With PBEsol, we obtain for YInGa2N4 (Pmmm) (at 10 GPa) a mean atomic volume of 11.2 Å³/atom.

With PBE, we obtain for MoCoSi (No. 189) (+0.75% [11-20] uniaxial strain) a mean atomic volume of 12.7 Å³/atom.

With PBEsol, we obtain for ordered Mg0.5Cd0.5Se0.25Te0.75 (No. 42) (remark: without LO-TO splitting) a highest phonon wavenumber at q = 0 (without LO–TO splitting) of 271 1/cm.

With PBE, we obtain for MnNi6Al (No. 123) a lattice parameter along the a axis of 3.578 angstrom, a c lattice constant of 7.091 angstrom, a mass per unit volume of 7.939 g/cc and an average nearest-neighbor distance of 2.518 angstrom.

With PBEsol, we obtain for MnS (No. 225) (remark: not the ground state) a lattice parameter along the a axis of 4.963 angstrom, a mass per unit volume of 4.728 g/cc and an average nearest-neighbor distance of 2.481 angstrom. Measurements on it find a = 5.223 Å (α, B1, above Néel temperature) and a density of 3990 kg/m³ (298 K).

With LAK, we obtain for ScAuGa (No. 186) a mean density of states in a window of roughly ±0.2 eV centred on E_F of 0.472 states/eV per atom.

With EAM (force field), we obtain for TaMoCo4 (No. 216) an isotropic shear modulus μ (Hill approximation) of 71.12 GPa, a Young's modulus (Voigt–Reuss–Hill average) of 188.7 GPa, a stiffness matrix element C11 of 254.6 GPa, a stiffness matrix element C12 of 145.0 GPa, a stiffness matrix element C44 of 84.66 GPa and a Poisson's ratio ν_H in the Hill approximation of 0.327.

Calculations on NaCl-type TlBr (+1.2% [001] uniaxial strain) with GW (G0W0 from LDA) yield a computed minimum direct band gap of 3.173 eV. When unstrained TlBr (Pm-3m) is measured, the smallest direct gap is 3.05 eV (optical).

Calculations on ordered In0.5Ga0.5P (No. 8) (under 1.5 GPa pressure) with GFN1-xTB (tight binding) yield a mean atomic volume of 23.6 Å³/atom.

With LDA, we obtain for HfV3C4 (No. 12) (remark: doubtful: it includes the strain energy of another functional's geometry) a heat of formation of -0.60 eV atom⁻¹.

Calculations on CrCoBr4 (No. 65) (under 4 GPa pressure) with PBEsol (remark: doubtful) yield a mean density of states in a window of roughly ±0.2 eV centred on E_F of 0.699 states/eV per atom.

With PBE0@PBE, we obtain for a 2D slab of Bi2S3 (biaxial strain ε_∥ = -1%) an E_vac − E_VBM of 7.12 eV.

With r²SCAN+D3(BJ), we obtain for K2CdF2Cl2 (No. 123) a mean atomic volume of 25.1 Å³/atom.

Calculations on ordered Cd2MnSe1.5Te1.5 (No. 6) (-2.4% (001) biaxial strain) with PBE yield a first-shell Te bond distance (max.) of 2.829 angstrom and a strain component in the direction normal to (001) of 2.101 %.

Calculations on ordered GaP0.75As0.25 (No. 8) with PBEsol yield a heat of formation of -0.38 eV atom⁻¹.

Calculations on Pb2SnTiO6 (No. 14) (+1.5% (001) biaxial strain) with LDA (remark: doubtful) yield a hole effective mass m_h* harmonically averaged over directions of 0.913 mₑ.